CuIn3As2Se2 [P-4m2, tetragonal], neutral Cu_As defect, 32-site supercell, all Δμ = 0 relative to the elemental phases / DFT-HSE06 (remark: doubtful: it includes the strain energy of another functional's geometry) / formation energy E_f: 3.12 eV
RhCu2In [P4/mmm], Co substituting for Rh, 1 in 8 / DFT-HSE06 / electronic DOS in a window of about ±0.4 eV centered on the Fermi energy: 0.205 states/eV per atom
Au2GeSb [R-3m], neutral Sb vacancy, 28-atom cell, from the pure elements / r2SCAN+rVV10 (remark: doubtful: the cell's symmetry or starting geometry may have kept it from a lower structure) / formation energy E_f: 1.21 eV
NbTeBr3 [P2/c, monoclinic], neutral V_Te defect, 40-site supercell, all Δμ = 0 relative to the elemental phases / r2SCAN+D3(BJ)-ATM (remark: doubtful: it includes the strain energy of another functional's geometry) / formation energy E_f: 0.73 eV
CsCrSe2 [R-3m, rhombohedral] / r2SCAN+rVV10 (remark: doubtful) / hole effective mass (harmonic mean over directions): 0.853 m₀
Pb2Ti3O8 [P-1, triclinic], Ga_Pb defect, substituted fraction x = 1/4 / DFT-HSE06 / ΔE_sub: 0.09 eV
ScAu3 [Pmmn, orthorhombic] / HSE03 / electronic DOS in a window of about ±0.2 eV centered on the Fermi energy: 0.345 states/eV per atom
Ni5In [Cmmm, orthorhombic] / AM05 / electronic DOS in a window of about ±0.2 eV centered on the Fermi energy: 1.523 states/eV per atom / degree of spin polarisation around E_F: -36.56 % / largest on-site spin moment: 0.213 Bohr magnetons
Mg2SiO4 [Cmc2_1, orthorhombic], Cr_Si defect, substituted fraction x = 1/6 / HISS / computed widest band gap in the vicinity of the Fermi level: 3.598 eV / computed E_LUMO − E_HOMO: 3.598 eV / total magnetization of the cell: 2 Bohr magnetons / largest on-site spin moment: 1.742 Bohr magnetons [experiment: undoped Mg2SiO4 (forsterite, Pnma): band gap 7.8 eV]
SrLa2SnO6(001) [P2_1/c, monoclinic], film thickness 9.0 Å / N12-SX / computed minimum direct band gap: 3.538 eV
LaRhPdGa2 [P4/nmm], (100) surface, 6.5 Å film / DFT-HSE06 / work function φ: 3.72 eV
Zr2S3(010) [C2/m, monoclinic], film thickness 21.4 Å / DFT (LDA) (remark: doubtful: it includes the strain energy of another functional's geometry) / surface energy: 0.87 J/m²
Sc4Nb6Ge5As [Cm, monoclinic], pair in the close arrangement / DFT-r2SCAN / electronic DOS in a window of about ±0.4 eV centered on the Fermi energy: 0.499 states/eV per atom / defect–defect interaction energy (negative if attractive): -0.175 eV
Ti2Au [I4/mmm] / vdW-DF-cx / electronic DOS in a window of about ±0.2 eV centered on the Fermi energy: 0.512 states/eV per atom / mean Fermi velocity ⟨v_F⟩: 3.760 10⁵ m/s
LaIr2Zn2B [P4/mmm, tetragonal], Ba_La defect, substituted fraction x = 1/4 / BEEF-vdW / electronic DOS in a window of about ±0.4 eV centered on the Fermi energy: 0.340 states/eV per atom
Hf2TiSi2 [C2/m, monoclinic] / DFT-HSE06 / computed band gap: 0.00 eV
Sc2GaSn3(001) [I4_1/amd, tetragonal], film thickness 7.5 Å / r2SCAN+D3(BJ) / electronic DOS in a window of about ±0.2 eV centered on the Fermi energy: 0.693 states/eV per atom
CuAlBr4 [P-42c, tetragonal], Zn_Al defect, substituted fraction x = 1/4 / DFT-PBEsol (remark: doubtful) / total magnetization of the cell: 0.999 Bohr magnetons
Sn2Ge3SiN8 [Imm2], neutral Si-on-Ge antisite (4-fold site), 28-atom cell / B1WC / computed widest band gap in the vicinity of the Fermi level: 2.142 eV / computed E_LUMO − E_HOMO: 2.142 eV
BaTiF5 [C2/c, monoclinic], neutral V_F defect (site 1 of 3), 42-atom supercell / r2SCAN+D3(BJ) / total magnetization of the cell: 7 Bohr magnetons / largest on-site spin moment: 0.880 Bohr magnetons
Zr3Se2Te4 [P-3m1, trigonal], Sn_Zr defect (next to 6 Te), substituted fraction x = 1/12 / DFT-r2SCAN (remark: doubtful: it includes the strain energy of another functional's geometry) / ΔE_sub: 3.34 eV
MnFeCoSi [F-43m] / r2SCAN-L / electronic DOS in a window of about ±0.4 eV centered on the Fermi energy: 0.570 states/eV per atom / degree of spin polarisation around E_F: 83.50 % / largest on-site spin moment: 2.652 Bohr magnetons [experiment: ordered moment 2.22 μB (polycrystal, for Mn, 295 K, XMCD sum rules)]
Ni6SiS2 [I4mm, tetragonal], neutral Ni_Si defect, 36-atom supercell / DFT-PBEsol / electronic DOS in a window of about ±0.4 eV centered on the Fermi energy: 0.784 states/eV per atom / degree of spin polarisation around E_F: -6.62 % / total magnetization of the cell: 1.227 Bohr magnetons / largest on-site spin moment: 0.551 Bohr magnetons
MgSc3Pt2 [Pmc2_1, orthorhombic], neutral Mg_Pt defect (next to 4 Mg and 5 Sc), 24-site supercell, all Δμ = 0 relative to the elemental phases / DFT-r2SCAN / formation energy E_f: 3.62 eV